According to r²SCAN+U+rVV10, cubic FeCsGeO4 (space group F-43m) has an average volume per atom of 20.2 Å3/atom. According to DFT-r2SCAN, orthorhombic SnEu2CaS4 (space group Cmmm) has an average volume per atom of 25.0 Å3/atom. According to DFT-r2SCAN, CsCuSe4 (space group P21) has an average volume per atom of 37.4 Å3/atom. At the DFT-r2SCAN level, monoclinic AgP2O6 (space group P21) shows an average volume per atom of 16.5 Å3/atom. At the r²SCAN+U level, hexagonal RhFeO3 (space group P63/mmc) shows an average volume per atom of 10.8 Å3/atom. At the DFT-r2SCAN level, rhombohedral LiBF4 (space group R3) shows an average volume per atom of 13.9 Å3/atom. Experiment gives LiBF4 (P3121) a volume of 12.67 Å³/atom (200 K, diffraction). According to DFT-PBE, LiCa2N3 (space group P63/mmc) has an average volume per atom of 13.8 Å3/atom. At the r²SCAN+U level, cubic MnBeF3 (space group Pm-3m) shows an average volume per atom of 10.3 Å3/atom. According to DFT-r2SCAN, cubic InAu2Na (space group Fm-3m) has an average volume per atom of 19.4 Å3/atom. According to DFT-r2SCAN, Cs2BaP2O7 (space group C2) has an average volume per atom of 18.8 Å3/atom. In the lab, Cs2BaP2O7 (P21/c) shows a volume of 18.54 Å³/atom (296 K, diffraction). According to DFT-r2SCAN, SbTeI (space group P3m1) has an average volume per atom of 38.3 Å3/atom. When SbTeI (C2/m) is measured, the volume is 34.63 Å³/atom (diffraction). According to r²SCAN+rVV10, cubic InLi2Sb (space group Fm-3m) has an average volume per atom of 20.7 Å3/atom. According to DFT-PBE, Mn6Rh5Pt5Zn4 (space group P4/m) has an average volume per atom of 14.2 Å3/atom. At the DFT-PBE level, orthorhombic TiNiLi2O4 (space group Imma) shows an average volume per atom of 9.0 Å3/atom. According to DFT-PBE, trigonal GdCs3Cl6 (space group P-31c) has an average volume per atom of 45.2 Å3/atom. At the r²SCAN+rVV10 level, monoclinic Bi3GaCs6 (space group P21/m) shows an average volume per atom of 45.5 Å3/atom. At the DFT-r2SCAN level, Cs2CuO2 (space group Ibam) shows an average volume per atom of 23.0 Å3/atom. In the lab, Cs2CuO2 (I4/mmm) shows a volume of 23.03 Å³/atom (diffraction). According to DFT-r2SCAN, orthorhombic CrGe3O8 (space group Cmmm) has an average volume per atom of 9.3 Å3/atom. According to DFT-PBE, hexagonal BiBaLi (space group P63/mmc) has an average volume per atom of 33.8 Å3/atom. At the DFT-r2SCAN level, GdNb2Mo2H5 (space group I4/mmm) shows an average volume per atom of 10.8 Å3/atom. At the r²SCAN+rVV10 level, rhombohedral Pt2NaSe3 (space group R-3m) shows an average volume per atom of 22.5 Å3/atom. At the r²SCAN+rVV10 level, Tl3ZnBr5 (space group Pnma) shows an average volume per atom of 32.1 Å3/atom. According to DFT-r2SCAN, LaTa3O9 (space group P-3m1) has an average volume per atom of 14.1 Å3/atom. As measured, LaTa3O9 (Pnma) has a volume of 12.11 Å³/atom (diffraction). At the DFT-PBE level, tetragonal RhOs4Ta2TiB2 (space group P4/mbm) shows an average volume per atom of 13.3 Å3/atom. At the DFT-r2SCAN level, VW2CrB6 (space group Amm2) shows an average volume per atom of 8.9 Å3/atom. According to DFT-r2SCAN, tetragonal Mn2Y2AsPO2 (space group P4mm) has an average volume per atom of 16.7 Å3/atom. According to DFT-r2SCAN, orthorhombic Rh2YB (space group Pnma) has an average volume per atom of 14.5 Å3/atom. At the DFT-PBE level, monoclinic Mn2Li10O7 (space group C2) shows an average volume per atom of 9.5 Å3/atom. According to DFT-r2SCAN, monoclinic V2SrO6 (space group C2/c) has an average volume per atom of 17.6 Å3/atom. Experimentally, V2SrO6 (Pnma) has a volume of 12.49 Å³/atom (diffraction). According to r²SCAN+U, Cu3MnO6 (space group P-3m1) has an average volume per atom of 11.6 Å3/atom. At the DFT-PBE level, monoclinic LuRb3Cl6 (space group P21/c) shows an average volume per atom of 35.1 Å3/atom. At the r²SCAN+rVV10 level, orthorhombic Bi2O3 (space group Cmc21) shows an average volume per atom of 17.3 Å3/atom. Measurements on Bi2O3 (P-421c) find a volume of 16.88 Å³/atom (diffraction).